Computed values

1. ordered Sn0.5Si0.5O2 (C222_1, #20), P on the O site (site 1 of 2), 1/16 substitution: GGA-PBE energy of substitution 4.5 eV
2. CuPt-ordered GaAs0.5Sb0.5 (R3m, #160): PBE+D3 (remark: doubtful) density of states within about 0.4 eV of the Fermi energy 0.036 states/eV per atom
3. ordered Ge1.5Si1.5N4 (Pm, #6), neutral Si vacancy (site 2 of 3), 28-atom supercell, elemental reference states: GGA-PBEsol ΔEf 11.5 eV
4. ordered GeSe0.75S0.25 (R3m, #160): GLLB-SC effective mass of electrons 0.33 m₀
5. rhombohedral lithium niobate (R3c, #161): GGA-PBEsol G_Hill 67.20 GPa, Young's modulus (Voigt–Reuss–Hill average) 169.0 GPa, C11 202.4 GPa, C12 61.26 GPa, C13 71.52 GPa, C33 237.2 GPa [measured: shear modulus 68 GPa, Young's modulus 170 GPa, C11 203 GPa (single crystal, constant field), C12 53 GPa (single crystal, constant field), C13 68.11 GPa (296 K, ultrasonic velocities), C33 245 GPa (trigonal, single crystal, 298 K)]
6. Heusler NbRu2Al, (110) slab, 8.7 Å thick layer: GGA-PBE work function 4.5 eV
7. beta-germanium nitride, (0001) slab, 7.7 Å thick layer: HSE06@PBE calculated direct band gap 2.028 eV
8. HfSnSe2Te2 (Pm, #6), 2D sheet, 1 ML: r²SCAN+D3(BJ) (remark: doubtful) work function 5.5 eV
9. BeHgZnTe3 (Cm, #8), (010) slab, 6.4 Å thick layer: HSE06@PBE EA 3.4 eV
10. KMnS2 (C2/c, #15): GGA-PBE lowest optical phonon frequency at Γ (imaginary shown as negative) 52.39 cm^-1
11. PbSnI4 (P2/m, #10), 2D sheet, 1 ML: PBE+D3(BJ) IP 5.9 eV
12. chalcopyrite zinc germanium phosphide (I-42d, #122), (110) slab, 3.9 Å thick layer: HSE IP 6.2 eV
13. half-Heusler NiMnSb: GGA-PBEsol density of states within about 0.2 eV of the Fermi energy 0.250 states/eV per atom, mean magnitude of the group velocity on the Fermi surface 7.967 10⁵ m/s, highest spin magnetic moment among all atomic sites 3.653 Bohr magnetons [measured: ordered moment 3.85 μB (half-Heusler, for Mn, spin moment only, XMCD sum rules)]
14. vanadium diselenide, 2D sheet: GGA-PBE density of states within about 0.4 eV of the Fermi energy 0.587 states/eV per atom
15. RuIr (P-6m2), (11-20) surface, 8.1 Å film: LDA (remark: doubtful: it includes the strain energy of another functional's geometry) surface energy γ 3.9 J/m^2
16. BiSbBr6 (R3, #146), 2D sheet, 3-layer-thick film: optB88-vdW EA 4.7 eV
17. ilmenite-type magnesium metagermanate: GW (G₀W₀@PBE) calculated Eg 6.6 eV [measured: MgGeO3 (Pbca): optical gap 5.68 eV (polycrystal, 295 K, diffuse reflectance)]
18. CoP (Pnma), (100) surface, 5.0 Å film: vdW-DF2 surface energy γ 1.6 J/m^2
19. Sc2TiSiO7 (Cm), neutral O vacancy (site 3 of 5), 33-atom cell, from the pure elements: GGA-PBEsol (remark: doubtful: it includes the strain energy of another functional's geometry) ΔEf 5.6 eV
20. MnGe (P213), (001) surface, 4.7 Å film: GGA-PBEsol mean nearest-neighbour (NN) spacing 2.383 Å, extent of the slab's atomic coordinates along the surface normal 3.069 Å, separation of the closest pair of atoms 2.332 Å
21. Hf2Al3 (Fdd2, #43), (100) slab, 4.7 Å thick layer: GGA-PBEsol work function 4.4 eV
22. ordered Mg0.75Hg0.25S0.25Te0.75 (P3m1, #156), (11-20) slab, 8.9 Å thick layer: HSE06@PBE IP 5.9 eV
23. ordered CuGa0.5Al0.5O2 (C2/m, #12), neutral Al vacancy, +2.4% biaxial (10-10) strain, 32-atom supercell, elemental reference states: LDA (remark: doubtful: it includes the strain energy of another functional's geometry) ΔEf 10.5 eV
24. ordered NiSi0.5Ge0.5 (Pmc2_1, #26): MACE-MPA-0 (machine-learned potential) K0 148 GPa